SevenNet-l3i5 (machine-learned potential) run on ordered In0.5Ga0.5S, ultrathin sheet finished: enthalpy of formation = -0.57 eV per atom
PET-MAD-S 1.6 (machine-learned potential) run on GaBP2 (space group P3m1) finished: atomic volume = 15.7 Å3/atom
WC run on Pd3Al (space group Pm-3m) finished: density of electronic states g(E) within roughly 0.2 eV on either side of the Fermi level = 0.809 states/eV per atom, average Fermi velocity = 3.408 10⁵ m/s
DFT (PBEsol) run on SrZn2As2 (space group P-3m1), on the lattice of SrZn2P2 finished: mean nearest-neighbour distance = 2.557 Å, average As-site bond length (4 nearest neighbors) = 2.470 Å
GFN1-xTB (tight binding) run on PbGe9 (space group Imm2) finished: atomic volume = 25.7 Å3/atom
DFT (PBE) run on HfSc3N4 (space group Pm-3m), +3% uniaxial strain along [001] (remark: without LO-TO splitting) finished: top zone-centre optical mode = 527 1/cm
PBE+D3(BJ) run on BiSeI (space group Pnma), +1.6% uniaxial strain along [010] finished: lattice constant a = 8.645 Å, unit cell dimension b = 4.276 Å, lattice constant c = 10.41 Å, density = 7.163 g/cc, mean nearest-neighbour distance = 2.914 Å, shortest bond length from Bi to its first coordination sphere = 2.749 Å [observed: BiSeI (Pnma): a = 8.707, b = 4.22, c = 10.584 Å (on the paper's own axes); unstrained BiSeI (Pnma): density = 7.16 g/cm³ (298 K, X-ray)]
revPBE+D3(BJ) run on AgP2BiSe6, ultrathin sheet, +3% biaxial strain in its plane finished: electron affinity χ = 4.32 eV
DFT (PBEsol) run on TaV2MoO6 (space group R3) (remark: doubtful) finished: net magnetization = 0.30 Bohr magnetons per atom
r2SCAN meta-GGA run on hcp Mg (space group P6_3/mmc), at 1.5 GPa finished: density of electronic states g(E) within roughly 0.2 eV on either side of the Fermi level = 0.375 states/eV per atom, intraband plasma frequency ωp (isotropic average) = 7.350 eV, in-plane Drude plasma frequency = 7.101 eV, ωp ∥ c = 7.825 eV, ρ0λ averaged over transport directions = 10.41 10⁻¹⁶ Ω m², ab-plane ρ × λ = 11.03 10⁻¹⁶ Ω m²
r2SCAN meta-GGA run on CuInP2Se6, ultrathin sheet, +2% uniaxial strain along a shortest lattice vector, other dimensions held finished: computed E_gap = 0.78 eV
RPBE run on Ti3VSi8 (space group Amm2), -2.4% biaxial strain in the (001) plane finished: density of electronic states g(E) within roughly 0.4 eV on either side of the Fermi level = 0.370 states/eV per atom
HSE06@PBE run on ordered Sn0.125Si0.875C (space group Pm), +2.25% shear strain between [010] and [001] finished: computed Eg^dir = 2.471 eV
DFT (PBEsol) run on ZrSi2Ge3 (space group P3m1) finished: enthalpy of formation = 0.20 eV per atom
r2SCAN meta-GGA run on ZrTi3N4 (space group Pm-3m) finished: density of electronic states g(E) within roughly 0.2 eV on either side of the Fermi level = 0.407 states/eV per atom
DFT (PBEsol) run on ZrAg5Sn2 (space group Pmm2) finished: atomic volume = 18.8 Å3/atom
DFT (PBEsol) run on AuCuSn2 (space group P3m1), -3.6% biaxial strain in the (0001) plane (remark: doubtful) finished: energy relative to the unstrained structure = 30.36 meV/atom
MACE-MPA-0 (machine-learned potential) run on TcO2 (space group Fm-3m) finished: enthalpy of formation = -1.27 eV per atom [observed: TcO2 (monoclinic, P21/c): formation enthalpy = -433 kJ/mol]
GLLB-SC run on GaAlN2 (space group Pmn21), -3% biaxial strain in the (100) plane finished: hole effective mass mh* harmonically averaged over directions = 0.662 mₑ
r2SCAN meta-GGA run on ScZrH4 (space group R-3m) (remark: doubtful: it includes the strain energy of another functional's geometry) finished: enthalpy of formation = -0.71 eV per atom
rev-vdW-DF2 run on Hf2Si4C3Ge3 (space group P3m1) finished: enthalpy of formation = 0.18 eV per atom
DFT (PBE) run on Pb2ScNbO6 (space group Amm2) finished: hole effective mass mh* harmonically averaged over directions = 0.551 mₑ
DFT (PBE) run on fcc Ti, at 2 GPa finished: density of electronic states g(E) within roughly 0.2 eV on either side of the Fermi level = 1.688 states/eV per atom, average Fermi velocity = 3.444 10⁵ m/s, enthalpy relative to the P6/mmm phase = 67.87 meV/atom
DFT (PBE) run on InPO3 (space group R32) finished: hole effective mass mh* harmonically averaged over directions = 1.180 mₑ